Cu$_{2}$ZnSnS$_{4}$ in I$\bar{4}$ (-4.5% uniaxial strain along [001]) was studied in vdW-DF2, where its V/N equals 22 Å³/atom. In the lab, unstrained Cu2ZnSnS4 (I-4) shows a volume of 20.02 Å³/atom (293 K, diffraction).

TiPtS$_{3}$Se in P3m1 was studied in rVV10, where its lowest optical-branch frequency at the BZ center (negative for an imaginary mode) equals 12.96 cm^-1.

Within HSEsol, YScAg in I4mm is found to have a density of electronic states g(E) within roughly 0.2 eV on either side of the Fermi level of 0.802 states/eV per atom and an average band velocity magnitude at E$_{F}$ of 2.992 10⁵ m/s.

ordered Rb$_{0.5}$Na$_{0.5}$CaAs$_{0.5}$Sb$_{0.5}$ in P4mm was studied in DFT-PBEsol, where its computed direct gap E$_{g}$,dir equals 0.944 eV.

Cd2Mg5O7 in R3m was studied in MACE-MPA-0 (machine-learned potential), where its formation energy equals -2.2 eV/atom.

W$_{2}$MoGeC$_{4}$ in P3m1 (+1% biaxial strain in the (11-20) plane) was studied in hybrid DFT (HSE06), where its density of electronic states g(E) within roughly 0.2 eV on either side of the Fermi level equals 0.322 states/eV per atom, its ΔE vs. the undeformed cell equals 2.800 meV per atom and its mean in-plane stress σ$_{∥}$ (positive = tensile) equals 3.848 GPa.

VSn$_{3}$ in I4/mmm was studied in SevenNet-0 (machine-learned potential), where its lowest optical-branch frequency at the BZ center (negative for an imaginary mode) equals -86.11 cm^-1.

Within r²SCAN+D3(BJ), Ra$_{2}$AsI in R$\bar{3}$m (-1% uniaxial strain along [11-20]) is found to have a V/N of 45 Å³/atom.

Within DFT-PBEsol, PbZn3S4 in P-43m is found to have a V/N of 23 Å³/atom.

Within MACE-MPA-0 (machine-learned potential), KBa$_{2}$AgBr$_{6}$ in R3 is found to have a lowest optical-branch frequency at the BZ center (negative for an imaginary mode) of 35.96 cm^-1.

Within hybrid DFT (HSE06), InGa$_{2}$AlSb$_{3}$As in Amm2 is found to have a harmonic average of the effective mass of holes over crystal directions of 0.101 m0 and an E$_{mix}$ (ref. InGa$_{2}$AlSb$_{4}$ and InGa$_{2}$AlAs$_{4}$, both Amm2) of 11.41 meV per atom.

Sr$_{5}$BaO$_{6}$ in C2/m was studied in DFT-PBEsol, where its G$_{VRH}$ equals 54.00 GPa, its Hill-averaged Young's modulus equals 135.0 GPa, its Poisson's ratio from the Hill-averaged bulk and shear moduli equals 0.250, its longitudinal sound velocity v$_{l}$ (polycrystalline) equals 5.515 km s⁻¹ and its transverse acoustic velocity v$_{T}$ in polycrystalline form equals 3.184 km s⁻¹.

CdZn3Hg2S5Se in Cm was studied in hybrid DFT (HSE06), where its lowest optical-branch frequency at the BZ center (negative for an imaginary mode) equals 22.60 cm^-1.

Within DFT-PBEsol, Ta3Tl in P4/mmm (at 3 GPa) (remark: without LO-TO splitting) is found to have a maximum zone-center phonon frequency (no LO-TO splitting) of 187 cm^-1.

Within hybrid DFT (HSE06), PNO in I212121 (+1% biaxial strain in the (010) plane) is found to have a computed direct gap E$_{g}$,dir of 7.190 eV, a ΔE vs. the undeformed cell of 1.265 meV per atom and a mean in-plane stress σ$_{∥}$ (positive = tensile) of 1.966 GPa.

Within hybrid DFT (HSE06), RbMgH$_{2}$F in P4/mmm (remark: without LO-TO splitting) is found to have a maximum zone-center phonon frequency (no LO-TO splitting) of 1058 cm^-1.